DFT results

formula; space group; system; theory; remark; result; experiment
cubic ScHf7O16; #225; -; r2SCAN0; -; ΔHf -3.65 eV/atom; -
CaYMg6; P4/mmm; -; r²SCAN; -; calculated energy band gap 0.00 eV; -
orthorhombic InBF4 (indium(I) tetrafluoroborate); #62; -; r2SCAN+rVV10; -; total magnetic moment per atom 0.00 μB per atom; -
tetragonal NdNiP2; #119; -; r²SCAN; 4f moments left out; total magnetic moment per atom 0.00 μB per atom; -
tetragonal BaPdSn3; #107; -; r2SCAN, for its lowest face; -; "surface energy γ 0.62 J/m²; work function 3.69 eV"; -
trigonal Tl4P2O7 (thallium(I) pyrophosphate); #164; -; r²SCAN; -; average volume per atom 16.7 Å³/atom; -
orthorhombic LaAgSi2; #63; -; r²SCAN; -; "theoretical density 6.14 g/cm³; E_compound − E_competing phases -5 meV atom⁻¹; cohesive energy per atom 4.62 eV/atom; density of states at the Fermi energy 0.26 per eV per atom"; -
tetragonal TaPd6In; #123; -; r²SCAN; -; "theoretical density 12.39 g/cm³; E_compound − E_competing phases 57 meV atom⁻¹; cohesive energy per atom 4.84 eV/atom; density of states at the Fermi energy 0.26 per eV per atom"; -
Cd3ZnTe4; I-42m; -; r2SCAN+rVV10; -; calculated Eg^dir 1.30 eV; -
tetragonal ZrMnPt6; #123; -; r²SCAN; -; lowest formation energy of an AB + BA antisite defect pair 0.30 eV; -
rhombohedral Gd3YO6; #148; -; r2SCAN (on a learned potential's structures, which DFT didn't relax again where its forces were small, with any size correction from that potential's own relaxations); -; 3D percolation barrier for vacancy-mediated O migration 0.96 eV; -
MgZn3Te4; I-42m; (110) surface, against: ZnTe; HSE06, as a correction to r2SCAN+rVV10; -; "HSE06 ionisation potential (IP) 5.83 eV; electron affinity χ calculated with HSE06 3.38 eV"; -
tetragonal Mg2HgZnS4; #121; V_S^{×} defect; r²SCAN; -; change in total supercell magnetisation on introducing a vacancy 0.00 Bohr magnetons; -
monoclinic Sc5W2C7; #12; -; r2SCAN+rVV10; -; "shear modulus G 136 GPa; Young's modulus E 334 GPa"; -
rhombohedral MgIn2S4 (magnesium indium sulfide); #166; -; the study of doping limits (r2SCAN+rVV10, against HSE06's band edges); -; "n-type dopability limit below the conduction-band minimum (CBM) -0.114 eV; p-type pinning level E_pin − E_VBM 1.35 eV"; -
tetragonal ScIn3S6; #141; -; HSE; -; "calculated Eg^dir 1.90 eV; calculated band gap including spin-orbit coupling 1.81 eV"; -
tetragonal Ta2NbB2; #127; -; r²SCAN; -; average volume per atom 12.6 Å³/atom; -
monoclinic Ag3InI6; #4; -; HSE; -; "calculated Eg^dir 2.44 eV; calculated band gap including spin-orbit coupling 2.23 eV"; -
monoclinic Sr3W2O9; #15; -; r²SCAN; -; ΔHf -2.92 eV/atom; -
Ca2ZnSeS2; Cmc21; -; HSE; -; ΔHf -1.67 eV/atom; -
triclinic Sr3La(CN2)2F5; #1; Y_Sr defect; the study of a defect in HSE06 (with r2SCAN+rVV10's lattice and size correction); -; "HSE06 dopant donor ionization energy EC − ED 1.01 eV; HSE06 defect acceptor level above the VBM 4.05 eV; HSE06 energy separation between the deepest defect level and the nearest band edge 1.01 eV"; -
Mg2ZnTe3; Cmc21; -; r2SCAN+rVV10; -; bulk modulus B0 42 GPa; -
Ti4C3N; R-3m; (01-18) surface; RPBE; on (01−18), next to C and Ti; "RPBE energy barrier for dissociative chemisorption of N2(g) 2.33 eV; RPBE dissociative adsorption energy of N2 (adjacent fragments) 0.40 eV; N2 dissociation TS energy (RPBE) 2.33 eV"; -
monoclinic LaSm3Fe4O12; #6; -; r2SCAN+U; 4f moments left out; "maximum atomic magnetic moment μ_max 3.93 Bohr magnetons; magnetic polarization J 0.00 T; energetic preference for ferromagnetism over the lowest-lying alternative ordering -222 meV per magnetic atom"; -
rutile ferrous fluoride; #136; -; r2SCAN+U; -; "maximum atomic magnetic moment μ_max 3.45 Bohr magnetons; magnetic polarization J 0.00 T; energetic preference for ferromagnetism over the lowest-lying alternative ordering -19 meV per magnetic atom"; "ordered moment = 3.93 μB (rutile, single crystal, for Fe, high-energy nonresonant magnetic x-ray diffraction); FeF2 (amorphous): saturation moment per atom = 1.3 μB (film, approximate; saturated at high field, below 21 K, magnetization)"
tetragonal TmPtCuSi2; #129; -; r²SCAN; -; "theoretical density 9.94 g/cm³; E_compound − E_competing phases 7 meV atom⁻¹; density of states at the Fermi energy 0.31 per eV per atom"; -
orthorhombic HoTe3 (holmium tritelluride); #63; -; r2SCAN+rVV10; -; average volume per atom 29.6 Å³/atom; volume = 29.07 Å³/atom (300 K, diffraction)
tetragonal BaRuB; #129; -; r²SCAN; -; "shear modulus G 17 GPa; Young's modulus E 43 GPa"; -
ZrW2; Fd-3m; -; GGA-PBEsol; -; total magnetic moment per atom 0.00 μB per atom; -
C15 TaV2(311) surface; -; -; DFT-LDA; -; surface energy per unit area 3.05 J/m²; -
Na3BiNi2O6; C2/m; -; r²SCAN; -; "shear modulus G 69 GPa; Young's modulus E 171 GPa"; -
Y2Rh3Sn5; Cmc21; -; r2SCAN+rVV10; -; "shear modulus G 47 GPa; Young's modulus E 124 GPa"; -